InScAl2N4 (space group R-3m, #166) | PET-MAD-S 1.6 (machine-learned potential) | formation energy from the elements -1.19 eV atom⁻¹
Hf2ZrC3 (space group P-3m1, #164) | DFT (PBEsol) | out-of-plane (c-axis) ρλ product 28.32 10⁻¹⁶ Ω m²
Al6PN5 (space group P31m, #157) | DFT (PBE) | formation energy from the elements -1.16 eV atom⁻¹
CaF2-type CoSi2 | LDA (VWN) | D(E) averaged from about 0.2 eV below to about 0.2 eV above EF 0.339 states/eV per atom | average electron speed at the Fermi level 7.546 10⁵ m/s
InAuPdSn (space group P3m1, #156) | DFT (PBEsol) (remark: without LO-TO splitting) | ω_max(Γ) 200 cm^-1
GaAl2N2As (space group I-4m2) | DFT (PBEsol) | bulk modulus 133 GPa
B3 ZnO | DFT (PBEsol) | vt (polycrystal) 2.633 km s⁻¹ | θD from elastic constants 387.9 K; vs measured: ZnO (P63mc): Debye temperature = 415 K; ZnO (zincite, P63mc): transverse speed of sound = 2.803 km/s (polycrystal, 298 K, 99% dense, ultrasonic interferometry)
TiMoN (space group R3m, #160) | DFT (PBEsol) | formation energy from the elements -0.91 eV atom⁻¹
NaInS2 (space group R-3m, #166) | DFT (PBEsol) | lattice parameter a 3.800 Å | c lattice constant 19.89 Å | ρ 4.045 g/cm³ | average nearest-neighbor distance ⟨dNN⟩ 2.694 Å; vs measured: a = 3.803, c = 19.89 Å (α-NaFeO2 type, X-ray diffraction)
face-centered cubic Li | DFT (r2SCAN) | D(E) averaged from about 0.4 eV below to about 0.4 eV above EF 0.440 states/eV per atom | E − E_bcc -2.29 meV/atom
ordered Nb0.5Ta0.5W (space group P4/mmm, #123) | DFT (PBEsol) | lowest zone-centre optic mode frequency (negative when imaginary) 142.7 cm^-1 | phonon-limited in-plane resistivity ρab at 300 K 4.665 μΩ·cm | phonon resistivity ρph parallel to c at T = 300 K 4.684 μΩ·cm | λ 0.281 | electronic mean free path ℓ at 300 K 15.58 nm
AlBPSb (space group P3m1, #156) | GW (G0W0 from PBE) | theoretical smallest direct gap 1.827 eV
rocksalt SrS, at 4 gigapascals | DFT (PBEsol) | isotropic average of the lattice thermal conductivity tensor at 300 K 20.28 W/(m·K) | average κL at 300 K (isotopically pure) 20.57 W/(m·K)
cubic BaCl2, at 4 gigapascals | DFT-LDA | harmonic average of the effective mass of holes over crystal directions 0.959 m0
Sr2ClF3 (space group Pn-3m, #224) | DFT (PBEsol) (remark: doubtful) | harmonic average of the effective mass of holes over crystal directions 1.421 m0
TaW2N3 (space group P-6m2, #187) | PET-MAD-S 1.6 (machine-learned potential) | lowest zone-centre optic mode frequency (negative when imaginary) 75.80 cm^-1
calcite-type InBO3 (space group R-3c) | DFT-LDA | harmonic average of the effective mass of holes over crystal directions 1.462 m0
MoVC2 (space group P-3m1, #164) | DFT (PBEsol) | D(E) averaged from about 0.2 eV below to about 0.2 eV above EF 0.717 states/eV per atom | average electron speed at the Fermi level 3.127 10⁵ m/s | Drude plasma energy ħω_p averaged over directions 5.051 eV | Drude ħω_p (ab-plane component) 5.059 eV | Drude ħω_p (c-axis component) 5.037 eV | product of resistivity and electron mean free path, averaged over directions 7.262 10⁻¹⁶ Ω m²
YPt2 (space group Fd-3m, #227), in the YIr2 lattice | DFT-LDA | D(E) averaged from about 0.2 eV below to about 0.2 eV above EF 0.507 states/eV per atom
NbRuRhGa (space group P4mm, #99) | DFT (PBEsol) | θD from elastic constants 373.5 K
cubic perovskite CsCdCl3 | DFT (r2SCAN) | theoretical E_gap 2.46 eV; vs measured: CsCdCl3 (P63/mmc): optical gap = 4.75 eV (optical absorption)
zincblende ZnSe, -1% (111) biaxial strain | PET-OMat-S+D3(BJ) (machine-learned potential) (remark: without LO-TO splitting) | ω_max(Γ) 214 cm^-1; vs measured: unstrained ZnSe (zinc blende, F-43m): highest zone-centre phonon = 205 cm⁻¹ (powder, 300 K, Raman scattering)
antifluorite Na2S, at 4 gigapascals | DFT (PBEsol) (remark: without LO-TO splitting) | ω_max(Γ) 255 cm^-1
Pt2Al3 (space group P-3m1, #164) | DFT (r2SCAN) | D(E) averaged from about 0.2 eV below to about 0.2 eV above EF 0.164 states/eV per atom | Drude plasma energy ħω_p averaged over directions 5.537 eV | Drude ħω_p (ab-plane component) 6.065 eV | Drude ħω_p (c-axis component) 4.291 eV | product of resistivity and electron mean free path, averaged over directions 17.30 10⁻¹⁶ Ω m² | in-plane ρ0 × λ (⊥ c) 14.41 10⁻¹⁶ Ω m²
K3Sb (space group P63/mmc) | PET-OMAD-S (machine-learned potential) (remark: without LO-TO splitting) | ω_max(Γ) 130 cm^-1
ordered Sc0.5Ga0.5N (space group P-4m2, #115), in the ScAlN2 lattice | DFT (PBEsol) | theoretical smallest direct gap 2.972 eV
PdCuSnSb (space group P3m1, #156) | DFT (r2SCAN) | formation energy from the elements -0.24 eV atom⁻¹
cooperite (PtS), at 5 gigapascals | DFT (PBEsol) (remark: without LO-TO splitting) | ω_max(Γ) 498 cm^-1
bcc Ba | DFT (PBE) | elastic constant C44 10.42 GPa | Poisson's ratio from the Hill-averaged bulk and shear moduli 0.233 | polycrystalline longitudinal elastic wave velocity vl 2.133 km s⁻¹ | vt (polycrystal) 1.259 km s⁻¹ | θD from elastic constants 104.3 K; vs measured: C44 = 9.5 GPa (300 K, inelastic neutron scattering), Poisson's ratio = 0.28 (bcc), longitudinal speed of sound = 2080 m/s (bcc, 293 K), transverse speed of sound = 1160 m/s (W type (bcc)), Debye temperature = 110 K (approximate value)
stannite-type Cu2ZnGeTe4 | PET-OMAD-S (machine-learned potential) | bulk modulus 54 GPa
CdZnS2 (space group P-4m2), +1.2% biaxial strain in the (001) plane | Stillinger-Weber (force field) | strain energy per atom 2.484 meV/atom | average of the two in-plane principal stresses (tension taken as positive) 1.480 GPa
Ta3Ni (space group Pm-3m) | DFT (PBEsol) | D(E) averaged from about 0.2 eV below to about 0.2 eV above EF 1.156 states/eV per atom | average electron speed at the Fermi level 3.657 10⁵ m/s